DFT results

Q: What does PET-OMAD-S (machine-learned potential) give for a (110) slab of MoNb (Pm3̄m, No. 221) (11.3 Å thick film)?
A: The surface energy is 2.70 J/m^2.

Task: estimate the DFT-r2SCAN result for a neutral Ca vacancy in CaLaCo4 (F-43m) (24-atom cell).
Answer: DOS near E_F (about ±0.4 eV) 0.794 states/eV per atom, degree of spin polarisation around E_F -64.29 %, total spin magnetic moment of the cell 20.61 μ_B and highest spin moment of any atom 1.895 μ_B

Q: What does DFT-r2SCAN give for a 2D form of ordered GaSe₀.₅S₀.₅ (Imm2, No. 44) (2 monolayers)?
A: The calculated lowest direct bandgap is 2.274 eV.

Task: estimate the SCAN+rVV10 result for substitutional Cu on the Sn site (Cu_Sn) in rock salt SnSe (1/16 substitution).
Answer: calculated gap between the highest occupied and lowest unoccupied levels 0.000 eV

Task: estimate the DFT-r2SCAN result for a (010) slab of InSc₂N₃ (C2/c, No. 15) (14.4 Å thick film).
Answer: surface energy 2.28 J/m^2

Task: estimate the DFT (LDA) result for substitutional O on the Cl site (O_Cl) in BiNaCs₂Cl₆ (Fm3̄m, No. 225) (1/18 substitution).
Answer: total spin magnetic moment of the cell 1 μ_B and highest spin moment of any atom 0.287 μ_B

Task: estimate the LDA (VWN) result for Bi₂Rh₂Sr (P2₁/m, No. 11).
Answer: DOS near E_F (about ±0.2 eV) 0.644 states/eV per atom

Task: estimate the DFT (LDA) result for BaSiF₆ (Fm3̄m, No. 225).
Answer: calculated band gap 6.76 eV

Task: estimate the DFT-PBEsol result for a (100) slab of Al₂Ga₂Ca (P4/nmm, No. 129) (8.6 Å thick film).
Answer: DOS near E_F (about ±0.2 eV) 0.397 states/eV per atom

Q: What does DFT-PBEsol give for Hf3Zr2TiGe3 (Amm2)?
A: The formation enthalpy is -0.70 eV/atom.

Q: What does HISS give for a (110) slab of Ru₃Nb₂Ti (P4/mmm, No. 123) (8.6 Å thick film) (remark: doubtful: it includes the strain energy of another functional's geometry)?
A: The surface energy is 2.61 J/m^2.

Task: estimate the DFT-PBEsol result for the (110) surface of Ti7Mn2 (C2/m) (11.5 Å film).
Answer: vacuum work function 3.64 eV

Task: estimate the DFT-r2SCAN result for MgVO2 (C2/m).
Answer: calculated max. energy gap near E_F 1.601 eV and calculated gap between the highest occupied and lowest unoccupied levels 1.601 eV

Q: What does DFT-r2SCAN give for a neutral C interstitial defect (Cᵢ) in CuAgZr (P6̄m2, No. 187) (36 atoms per supercell)?
A: The DOS near E_F (about ±0.4 eV) is 0.572 states/eV per atom.

Task: estimate the DFT-r2SCAN result for Cr₃CN (Cmcm, No. 63).
Answer: DOS near E_F (about ±0.4 eV) 0.835 states/eV per atom

Task: estimate the DFT-r2SCAN result for CdMgSeTe (Cc, No. 9).
Answer: average volume per atom 30.8 Å^3/atom

Q: What does MACE-MPA-0 (machine-learned potential) give for CrMoWC₃ (P3m1, No. 156)?
A: The elastic stiffness coefficient c44 is 116.4 GPa, the Poisson's ratio ν_H in the Hill approximation is 0.304, the longitudinal sound velocity v_l (polycrystalline) is 7.274 km s⁻¹, the transverse elastic wave velocity in the polycrystal is 3.860 km s⁻¹ and the elastic Debye temperature θ_D is 601.2 K.

Task: estimate the DFT-HSE06 result for Sn₂AuPdSr (Cmme, No. 67).
Answer: DOS near E_F (about ±0.4 eV) 0.351 states/eV per atom

Q: What does WC give for a (112̄0) slab of SnPb₄S₄Te (R3m, No. 160) (4.2 Å thick film) (remark: doubtful: it includes the strain energy of another functional's geometry)?
A: The surface energy is 0.25 J/m^2.

Task: estimate the DFT-r2SCAN result for substitutional Ga on the Mo site (Ga_Mo) in wolframite-type MoMgO₄ (1/4 substitution).
Answer: calculated max. energy gap near E_F 1.497 eV and calculated gap between the highest occupied and lowest unoccupied levels 0.000 eV
When MoMgO4 (C2/m) is measured, the optical gap is 4.97 eV (the energy at which the edge's Urbach tails converge, from 100 to 500 K, by optical absorption, on a single crystal).

Task: estimate the DFT-HSE06 result for Ag₄Pd₅Pt (P4/mmm, No. 123) (remark: doubtful).
Answer: DOS near E_F (about ±0.2 eV) 0.530 states/eV per atom

Task: estimate the DFT-PBEsol result for BaKSb (P6₃/mmc, No. 194).
Answer: average volume per atom 37.4 Å^3/atom

Q: What does HISS give for a 2D form of V₂ZrTe₆ (remark: doubtful: this k-mesh is coarse for a metal)?
A: The vacuum work function is 5.83 eV.

Q: What does MACE-MPA-0 (machine-learned potential) give for Pd₄Pt₅ (Immm, No. 71) (remark: without LO-TO splitting)?
A: The maximum zone-center phonon frequency (no LO-TO splitting) is 188 cm^-1.